| Formula | System | expt. | Theory | Result |
|---|---|---|---|---|
| α-lithium aluminum oxide | - | - | PBE+D3 | theoretical lowest direct band-gap energy E_dir 6.616 eV |
| delafossite silver indium oxide | - | volume 14.63 Å³/atom (diffraction) | vdW-DF-cx | mean atomic volume 15 Å3/atom |
| brucite (MgH2O2) | under 6 GPa | MgH2O2 (brucite, P-3m1) at ambient pressure: a = 3.14 Å, density 2.36 g/cm³ | r²SCAN+D3(BJ) | lattice parameter a 3.062 Å; cell length c 4.391 Å; density ρ 2.717 g cm⁻³; average nearest-neighbor distance 1.180 Å; minimum first-shell distance around Mg 2.048 Å; maximum first-shell Mg–neighbour separation r_max 2.048 Å |
| indium phosphide | under uniaxial strain of -1% in the [111] direction | unstrained InP (F-43m): volume 25.41 Å³/atom (diffraction) | SCAN | mean atomic volume 25 Å3/atom |